| compound | symmetry | case | theory | remark | result | experiment |
|---|---|---|---|---|---|---|
| α-CF4 | C2/c | at 2 GPa | rVV10 | - | atomic volume 11 Å^3/atom | CF4 (C2/c) at ambient pressure: volume = 13.32 Å³/atom (diffraction) |
| PbSi5CGe5 | P3m1 | - | PET-OMAD-S (machine-learned potential) | doubtful: it relaxed to a cell whose proportions differ from the given one's by over 8% | atomic volume 21 Å^3/atom | - |
| Y4Ta3NbO16 | C2 | - | r2SCAN meta-GGA | - | conduction-band effective mass 4.98 m0 | - |
| TaCo2 | Fd-3m | -1.5% biaxial strain in the (001) plane | r2SCAN meta-GGA | - | magnetization M 1.0 μB/atom | - |
| HgZn5S4Te2 | R3 | - | HSE06 hybrid DFT | - | calculated smallest direct gap 1.635 eV | - |
| Be3Hg3SeTe5 | P3m1 | - | DFT-LDA | doubtful: it includes the strain energy of another functional's geometry | formation energy -0.2 eV/atom | - |
| KF5 | I4_1/amd | - | r2SCAN meta-GGA | - | calculated E_gap 1.3 eV | - |
| CdHfSiO5 | C2/c | - | SCAN0 | - | calculated smallest direct gap 5.689 eV | - |
| C22H12S2 | P2_1 | at 4 GPa | r2SCAN+D3(BJ) | - | calculated smallest direct gap 1.382 eV | - |
| Ni3Cd4 | R-3m | - | DFT (PBEsol) | - | N(E) within ~0.2 eV of EF 0.524 states/eV per atom | - |
| HfMnAu6 | C2/m | +3.6% uniaxial strain along [010] | DFT (PBEsol) | - | longest Hf–neighbour distance in the first coordination sphere 2.975 angstrom; avg. transverse strain εT -1.425 % | - |
| Cu2ZrTe3 | Imm2 | - | PET-OMat-S (machine-learned potential) | - | min. optical phonon freq. at Γ (imag. as negative) 21.86 cm⁻¹ | - |
| Ba5Bi2O2 | P4/mmm | - | r2SCAN meta-GGA | - | atomic volume 34 Å^3/atom | - |
| Cu2HgSiSeTe3 | Cm | - | SevenNet-0 (machine-learned potential) | - | bulk modulus 48 GPa | - |
| LiLuNiSi | F-43m | - | B3LYP | - | atomic volume 15 Å^3/atom | - |
| Pt4AgPdPb2 | I4/mmm | - | HSE06 hybrid DFT | - | atomic volume 17 Å^3/atom | - |
| VRe2 | Fd-3m | - | PBEsol+SOC | doubtful | magnetization M 0.2 μB/atom | - |
| manganese monosilicide (MnSi) | Pm-3m | - | r2SCAN meta-GGA | - | mass per unit volume 6.514 g/cc; mean nearest-neighbour distance 2.396 angstrom; cell length a 2.766 angstrom; mean distance d_avg of the 8 nearest atoms from the Mn site 2.396 angstrom | MnSi (P213): density = 5.9 g/cm³ (given as specific gravity) |
| SrMnIn3 | Pm-3m | -1% uniaxial strain along [001] | HLE16 | - | largest local magnetic moment (spin contribution) 3.679 μB | - |
| Ba3As2S8 | P-3m1 | -1.5% biaxial strain in the (0001) plane | DFT-LDA | - | reciprocal of the direction-averaged inverse hole effective mass 0.663 m0 | - |
| CsB3S5 | P1 | - | r2SCAN meta-GGA | - | reciprocal of the direction-averaged inverse hole effective mass 2.119 m0 | - |
| tellurite (tellurium dioxide) | - | - | HSE06+BSE | - | index of refraction at 589 nm (excitons included) 2.365 | refractive index = 2.18 (tellurite, orthorhombic, at 671 nm) |
| HfCo3B2 | P6/mmm | - | r2SCAN meta-GGA | - | N(E) within ~0.2 eV of EF 0.402 states/eV per atom | - |
| FeSbTe | P2_1/c | +1.5% uniaxial strain along [100] | MS2 | - | calculated E_gap 0.4 eV | - |
| ScCu5Sb | P4/mmm | - | DFT (PBEsol) | - | formation energy 0.1 eV/atom | - |
| ordered As2S1.5Te1.5 | - | 2D slab, +1.5% biaxial strain in its plane | HSE06@PBE | - | calculated E_gap 1.3 eV | - |
| ordered Zr0.5Ti1.5Ge | Fmm2 | - | DFT (PBEsol) | - | N(E) within ~0.2 eV of EF 0.601 states/eV per atom | - |
| Ba2Y2O4IBr | P4mm | on the lattice of Sr2Y2O4IBr | MN12-SX | - | calculated smallest direct gap 3.837 eV | - |
| In3AlP2Sb2 | Cmm2 | - | DFT (PBEsol) | - | atomic volume 28 Å^3/atom | - |
| α-tungsten trioxide | P4/nmm | +4.5% shear strain between [100] and [001] | DFT-LDA | doubtful | conduction-band effective mass 0.22 m0 | unstrained WO3 (P21/c): electron mass = 0.9 m_e (298 K, approximate value) |
| CaO2 | I41/amd | - | SCAN | doubtful | N(E) within ~0.2 eV of EF 0.051 states/eV per atom | - |
| Ba3Be3As2PH3 | R3 | +2.4% biaxial strain in the (10-10) plane | DFT (PBEsol) | doubtful: two programs disagree under PBEsol | reciprocal of the direction-averaged inverse hole effective mass 0.882 m0; total energy per atom referenced to zero strain 7.323 meV atom⁻¹ | - |